Compound & Space group & System & Method & Remark & Result & experiment \\
\hline
SiGe & Pmm2 & +1.5% (001) biaxial strain & GW (G0W0 from PBE) & - & calculated E$_{g}$^dir 0.795 eV & - \\
tetragonal ZrO$_{2}$ & - & +1% [001] uniaxial strain, lateral dimensions fixed & GW (G0W0 from LDA) & - & calculated bandgap energy 5.80 eV & unstrained ZrO2 (tetragonal, P42/nmc): band gap 5.8 eV \\
AgCuSn & I4/mmm & - & PBEsol & - & near-Fermi-level density of states (DOS, window half-width ≈ 0.2 eV) 0.322 states/eV per atom & - \\
MnSi & P6$_{3}$/mmc & - & PBE & - & near-Fermi-level density of states (DOS, window half-width ≈ 0.2 eV) 0.794 states/eV per atom; average v$_{F}$ 3.425 10⁵ m/s; spin polarization near E$_{F}$ -27.68 %; largest local spin magnetic moment μ$_{spin}$ 2.574 μB; total-energy difference E − E_P213 723.4 meV per atom & MnSi (cubic B20, P213): ordered moment 0.4 μB (for Mn, 0 K) \\
full-Heusler VMn$_{2}$Al & - & - & WC & doubtful & near-Fermi-level density of states (DOS, window half-width ≈ 0.2 eV) 0.713 states/eV per atom; average v$_{F}$ 2.258 10⁵ m/s; spin polarization near E$_{F}$ -90.68 %; largest local spin magnetic moment μ$_{spin}$ 1.310 μB & ordered moment 1.5 μB (L21, for Mn, 298 K, neutron powder diffraction) \\
Cu$_{4}$SnSiO$_{8}$ & P2/m & -3% (001) biaxial strain & r2SCAN & doubtful: the average over energy may be far from the value at the Fermi level itself, and can even change the other way & near-Fermi-level density of states (DOS, window half-width ≈ 0.4 eV) 0.505 states/eV per atom & - \\
MoSSe & P3m1 & - & rVV10 & without LO-TO splitting & highest phonon wavenumber at q = 0 (without LO–TO splitting) 359 cm^-1 & MoSSe (Janus 2H-type monolayer, P3m1): highest zone-centre phonon 444 cm⁻¹ (monolayer, 10 K, Raman) \\
PtNiSi & F$\bar{4}$3m & 2.5 GPa & MACE-MPA-0 (machine-learned potential) & - & cell volume per atom 14.6 Å³/atom & - \\